PBEsol predicts that a sheet of MoTe₂ (double layer, 180° relative rotation, Te facing a hollow of the other layer) has an electron affinity of 3.81 eV. SevenNet-l3i5 (machine-learned potential) predicts that VGeSi (F222) has a volume of 13.8 Å³/atom. r²SCAN gives ScNbO₄ (Cmmm) (remark: doubtful: it includes the strain energy of another functional's geometry) an energy of formation of -3.35 eV/atom. optB88-vdW gives a sheet of WSeTe a theoretical band gap of 1.32 eV. PET-OMat-S (machine-learned potential) predicts that Ru2ZnSn (P4/mmm) has an elastic constant C44 of 82.04 GPa, a highest zone-centre vibration of the computed cell of 203.1 cm⁻¹, a Poisson's ratio (Hill average) of 0.313, a longitudinal speed of sound in a polycrystal of 5.098 km/s, a transverse speed of sound in a polycrystal of 2.660 km/s and an elastic Debye temperature of 356.7 K. PBE+D3(BJ)+SOC predicts that a sheet of Sb₂Te₃ has an electron affinity of 4.38 eV. Measurements on La2O3 (Ia-3) find a volume of 18.62 Å³/atom (diffraction). r²SCAN gives hexagonal La₂O₃ a volume of 16.4 Å³/atom. PBEsol gives TiSnO4 (I-4m2) (1 + 1 superlattice) a density of 5.027 g/cm³, a mean distance to the nearest neighbour of 1.985 Å, a lattice constant a of 3.847 Å, a lattice constant c of 10.29 Å, a mean distance from Ti to its 6 nearest neighbours of 1.979 Å and a mean distance from Sn to its 6 nearest neighbours of 2.050 Å. HSEsol gives a sheet of Bi₂SeTe₂ (2L, parallel orientation, Te eclipsing Te) a theoretical smallest direct gap of 0.876 eV. PBEsol predicts that SnSiGe₂ (P3m1) has an energy of formation of 0.09 eV/atom. PBE gives InAlGaN3 (Pmm2) (2 + 2 superlattice) a density of 5.559 g/cm³, a mean distance to the nearest neighbour of 1.967 Å, a lattice constant a of 3.279 Å, a lattice constant b of 9.898 Å, a lattice constant c of 9.334 Å and a mean distance from Ga to its 4 nearest neighbours of 1.974 Å. r²SCAN gives SiGeO₄ (Pmma) (superlattice with a 2 + 2 repeat) a mean electron mass of 0.53 m_e.